Calculated properties

hexagonal Be3N2, (10-10) slab, 9.8 Å film | HSE06 | theoretical band gap: 3.9 eV [expt.: Be3N2 (Ia-3): band gap = 3.8 eV (film, ellipsometry)]